Simulation summary

Formula	Symmetry	Case	Method	Remark	Result	expt.
intermetallic CoAu2Cu	C2/m	+2% biaxial strain in (100), no Poisson relaxation	revPBE	-	calculated band gap 0.0 eV	-
copper indium sulfide	P63/mmc	-	SevenNet-l3i5 (machine-learned potential)	-	volume 24 Å³/atom	CuInS2 (I-42d): volume = 21.04 Å³/atom (diffraction)
B2 AlSc	Pm-3m	-	DFT (PBE)	-	density 3.102 g/cm³; mean distance to the nearest neighbour 2.924 Å; lattice constant a 3.377 Å; mean distance from the Al site to its 8 nearest neighbours 2.924 Å	a = 3.45 Å (CsCl type, 298 K)
ordered Ga0.5AlIn0.5O3	R3	[1-100]–[0001] shear strain: +2.25%	optB88-vdW	-	calculated band gap 3.2 eV	-
MoS2Se2Ta	P3m1	-1.5% isotropic strain within the (0001) plane	PBE+D3(BJ)	-	strain normal to the (0001) plane 0.392 %	-
MgS6Sb2Ti	R3	-	PET-OMat-S (machine-learned potential)	-	energy of formation -0.7 eV/atom	-
CdHgTe2	R3m	-1.5% uniaxial strain along [1-100]	DFT (PBEsol)	-	volume 34 Å³/atom	-
intermetallic Au7Cu	C2/m	+1% isotropic strain within the (100) plane	DFT (PBEsol)	-	energy relative to the unstrained cell 1.634 meV/atom; mean in-plane stress, positive in tension 1.694 GPa	-
cubic ruthenium ditelluride	-	P = 6 GPa	DFT (PBEsol)	-	calculated band gap 0.0 eV	RuTe2 (Pa-3) at ambient pressure: band gap = 0.39 eV (single crystal, optical absorption)
zincblende gallium nitride	-	-	PET-OMAD-S (machine-learned potential)	-	volume 11 Å³/atom	GaN (P63mc): volume = 11.52 Å³/atom (diffraction)
barium lanthanum niobium oxide (Ba2LaNbO6)	Fm-3m	-	MACE-MPA-0 (machine-learned potential)	-	bulk modulus 122 GPa	-
zirconium aluminum sulfide (Zr2AlS3)	P-3m1	P = 0.5 GPa	DFT (PBE)	-	density 4.657 g/cm³; mean distance to the nearest neighbour 2.566 Å; mean distance from the Al site to its 12 nearest neighbours 3.153 Å	-
ZrVC2	P4/mmm	on the lattice of ZrTaC2	DFT (PBEsol)	-	density of states within about 0.2 eV of the Fermi level 0.539 states/eV per atom; mean Fermi velocity 3.642 10⁵ m/s; Drude plasma energy (mean over directions) 4.307 eV; Drude plasma energy (in the basal plane) 3.890 eV; Drude plasma energy (along c) 5.039 eV; resistivity times mean free path, ρλ (mean over directions) 10.92 10⁻¹⁶ Ω m²	-
intermetallic FePtNi2	Cmmm	-	r2SCAN meta-GGA	doubtful: it includes the strain energy of another functional's geometry	energy of formation -0.1 eV/atom	-
Al3As2P	P3m1	+1% isotropic strain within the (0001) plane	DFT (PBEsol)	without LO-TO splitting	top optical phonon 422 cm-1	-
potassium yttrium tetrafluoride	R-3m	[0001]–[1-100] shear strain: +4.5%	DFT-LDA	-	energy relative to the unstrained cell 2.920 meV/atom; shear stress 1.438 GPa	-
intermetallic NiCu2Zn	P4/mmm	uniaxial strain ε = -1.5% along [001]	r2SCAN meta-GGA	-	density of states within about 0.2 eV of the Fermi level 0.267 states/eV per atom; mean Fermi velocity 6.749 10⁵ m/s; energy relative to the unstrained cell 1.007 meV/atom; uniaxial stress, positive in tension -1.785 GPa	-
brookite titanium dioxide	Pbca	+1% isotropic strain within the (001) plane	HSE06 hybrid DFT	-	calculated smallest direct gap 3.862 eV	unstrained TiO2 (brookite, Pbca): band gap = 3.0 eV
intermetallic TaMoW2	Pmmm	-	r2SCAN meta-GGA	-	density of states within about 0.2 eV of the Fermi level 0.376 states/eV per atom; mean Fermi velocity 7.721 10⁵ m/s	-
AsBrHgMg	R3m	-	PET-OMat-S (machine-learned potential)	-	volume 32 Å³/atom	-
InSi	I-4m2	P = 1.5 GPa	revTPSS	-	density of states within about 0.2 eV of the Fermi level 0.457 states/eV per atom; mean Fermi velocity 10.61 10⁵ m/s	-
CN4V5	R-3m	-	PET-OMAD-S (machine-learned potential)	-	volume 9 Å³/atom	-
GaInY2N4	P4/mmm	-	DFT (PBEsol)	-	volume 13 Å³/atom	-
HfNiSi2	Pmn21	+0.5% biaxial strain in the (001) plane	DFT (PBEsol)	-	longest distance from Ni to its first shell of neighbours 2.577 Å; strain normal to the (001) plane -0.394 %	-
Sc3V3Bi2	Amm2	-	DFT (PBE)	doubtful	density of states within about 0.2 eV of the Fermi level 1.181 states/eV per atom	-
C5GeSi4Sn2	Pm	uniaxial strain ε = -0.5% along [100]	DFT-LDA	-	density of states within about 0.4 eV of the Fermi level 0.082 states/eV per atom	-
Zr3HfO8	Pmm2	+1.5% uniaxial strain along [100], other dimensions held	SevenNet-l3i5 (machine-learned potential)	-	energy relative to the unstrained cell 2.669 meV/atom; uniaxial stress, positive in tension 4.841 GPa	-
BaCu2S2	I4/mmm	-2% uniaxial strain along [100]	PET-MAD-S 1.6 (machine-learned potential)	-	volume 19 Å³/atom	unstrained BaCu2S2 (Pnma): volume = 19.51 Å³/atom (diffraction)
manganese cadmium selenide (Mn5CdSe)	P4/mmm	-	DFT-LDA	doubtful: it includes the strain energy of another functional's geometry	energy of formation 0.4 eV/atom	-
tantalum pentoxide	Pbam	-	r2SCAN meta-GGA	-	energy relative to the C2/c structure 116.1 meV/atom	-
umangite (Cu3Se2)	-	+1% isotropic strain within the (001) plane	r2SCAN+D3(BJ)-ATM	-	density of states within about 0.2 eV of the Fermi level 0.843 states/eV per atom	-
BaHfS2	R3m	-	DFT (PBEsol)	-	energy of formation -1.2 eV/atom	-